We ran r²SCAN+rVV10 on alpha-O3W (space group P4/nmm) and found that its GH is 101.6 GPa, its isotropic Young's modulus in the Voigt–Reuss–Hill (VRH) scheme is 257.9 GPa, its ΔE (vs. P6/mmm phase) is -32.73 meV/atom, its νH is 0.269 and its polycrystalline P-wave velocity is 6.820 km s⁻¹. We ran DFT (LDA) on C2N3V2W3 (space group Pm) ((001) biaxial strain, ε = -3%) and found that its DOS near EF (about ±0.2 eV) is 0.171 states/eV per atom and its average in-plane normal stress (+ tensile, − compressive) is -30.87 GPa. We ran PET-OMat-S (machine-learned potential) on Pd2NiSi6 (space group I4/mmm) and found that its ΔHf is -0.25 eV atom⁻¹. When Hg4MgS5 (space group I-4) (+3% [110] uniaxial strain, lateral dimensions fixed) is calculated with DFT-PBEsol, the total energy per atom referenced to zero strain is 5.400 meV/atom and the σ (uniaxial, tension positive) is 2.362 GPa. When Ba2O6SnTi (space group Amm2) (uniaxially strained by +0.5% along [001]) is calculated with DFT-PBEsol, the V/N is 13.5 Å^3/atom. When wurtzite GaN ((0001) biaxial strain, ε = +0.5%) is calculated with DFT-r2SCAN, the V/N is 11.8 Å^3/atom. When unstrained GaN (P63mc) is measured, the volume is 11.52 Å³/atom (diffraction). When La2FeScO6 (space group R-3) (-1.5% uniaxial strain along [0001]) is calculated with DFT-PBE (remark: doubtful: the run may have ended in a false, metastable or unconverged electronic or spin state), the total magnetic moment per atom is 0.10 μB/atom. We ran DFT-PBEsol on AgBa2IO6 (space group Fm-3m) and found that its cell parameter a is 8.418 Å, its ρ is 6.742 g/cm³, its shortest Ba–X distance (X in the first shell) is 2.982 Å and its longest Ba–X distance (X = first-shell neighbor) is 2.982 Å. We ran DFT-PBE on Al2CoNb (space group P4/mmm) and found that its calculated Eg is 0.00 eV. We ran DFT-PBE on CoPd (space group P3m1) (+2.4% uniaxial strain along [0001]) and found that its mean transverse normal strain is -0.609 %. We ran PBE0@PBE on H2Li2OS (space group Pm) and found that its calculated Eg is 5.37 eV. When ScRuGe (space group P-62m) (-1.2% biaxial strain in the (0001) plane) is calculated with DFT-r2SCAN, the V/N is 16.0 Å^3/atom. We ran MACE-MPA-0 (machine-learned potential) on AuMnSb (space group P4/nmm) (remark: not the ground state) and found that its V/N is 22.5 Å^3/atom. Measurements on AuMnSb (F-43m) find a volume of 21.58 Å³/atom (diffraction). We ran SevenNet-0 (machine-learned potential) on AsNbPTa (space group Imm2) ((010) biaxial strain, ε = -3.6%) and found that its total energy per atom referenced to zero strain is 24.18 meV/atom and its average in-plane normal stress (+ tensile, − compressive) is -6.626 GPa. We ran DFT-r2SCAN on MoRu2Ti (space group P4/mmm) and found that its DOS near EF (about ±0.2 eV) is 0.718 states/eV per atom and its average Fermi velocity is 4.519 10⁵ m/s. When As2CCa3V (space group P-6m2) is calculated with PW91, the DOS near EF (about ±0.2 eV) is 0.587 states/eV per atom, the spin polarization P close to the Fermi level is 22.05 % and the maximum local spin moment is 1.908 μB. When CaSc2Si2 (space group P4mm) is calculated with MS2 (remark: doubtful: it includes the strain energy of another functional's geometry), the ΔHf is -0.26 eV atom⁻¹. We ran MACE-MPA-0 (machine-learned potential) on HfN4Zr3 (space group Cmmm) and found that its frequency of the lowest Γ-point optical mode (negative values denote imaginary frequencies) is 96.95 1/cm. We ran DFT (LDA) on O4RhSr2 (space group I4/mmm) (at p = 15 GPa) and found that its total magnetic moment per atom is 0.00 μB/atom. We ran DFT-PBEsol on Ge3Si3N8 (space group Pm) (-2.25% uniaxial strain along [010], other dimensions held) and found that its calculated Eg is 3.45 eV. We ran DFT-PBEsol on Ag3KSe2 (space group C2/m) ((010) biaxial strain, ε = +1.6%) (remark: doubtful) and found that its DOS near EF (about ±0.4 eV) is 0.059 states/eV per atom. When Ru2IrNi (space group P2/m) (at 20 GPa) is calculated with DFT (LDA), the V/N is 12.1 Å^3/atom. When RuFe (space group Cmmm) is calculated with DFT-PBE, the ΔHf is 0.26 eV atom⁻¹. We ran PET-OMAD-S (machine-learned potential) on příbramite (CuSbSe2) (under biaxial strain of -3% in the (010) plane, other dimensions fixed) and found that its total energy per atom referenced to zero strain is 14.75 meV/atom and its average in-plane normal stress (+ tensile, − compressive) is -3.730 GPa. We ran DFT-PBEsol on NNbO (space group I41md) and found that its cell parameter a is 3.904 Å, its c is 10.17 Å, its ρ is 5.266 g/cm³, its mean NN distance is 1.929 Å, its shortest Nb–X distance (X in the first shell) is 1.914 Å and its longest Nb–X distance (X = first-shell neighbor) is 2.051 Å. We ran WC on Al2PSb (space group P3m1) and found that its V/N is 24.9 Å^3/atom. We ran DFT (LDA) on CdO2Zn (space group P3m1) (remark: without LO-TO splitting) and found that its top zone-centre optical mode is 563 1/cm. When a 2D sheet of S2Zr is calculated with DFT (LDA), the CBM depth below vacuum is 5.55 eV. We ran DFT-PBEsol on HfO8TiZr2 (space group P-42m) (at p = 7.5 GPa) and found that its calculated smallest direct gap is 3.466 eV. We ran PET-OMat-S (machine-learned potential) on cubic perovskite BaO3Ti and found that its GH is 104.2 GPa, its isotropic Young's modulus in the Voigt–Reuss–Hill (VRH) scheme is 257.1 GPa, its C11 is 276.0 GPa, its C12 is 102.7 GPa, its C44 is 118.0 GPa and its νH is 0.233. As measured, BaO3Ti (Pm-3m) has a Young's modulus of 120 GPa (cubic, ceramic, above Tc), a C11 of 214 GPa (cubic), a C12 of 140 GPa (cubic) and a C44 of 108 GPa (cubic, single crystal, paraelectric phase). As measured, BaO3Ti (P4mm) has a Poisson's ratio of 0.31 (polycrystal). As measured, BaO3Ti (tetragonal, P4mm) has a shear modulus of 67 GPa (polycrystal, 293 K). When As3Ga4Sb (space group P-43m) (lattice fixed to that of In4SbAs3) is calculated with GFN1-xTB (tight binding), the compression modulus is 25 GPa. We ran DFT-PBEsol on GeSiZr2 (space group Pmn21) and found that its cell parameter a is 3.823 Å, its b is 6.995 Å, its c is 5.323 Å, its ρ is 6.606 g/cm³, its mean NN distance is 2.630 Å and its shortest Zr–X distance (X in the first shell) is 2.717 Å.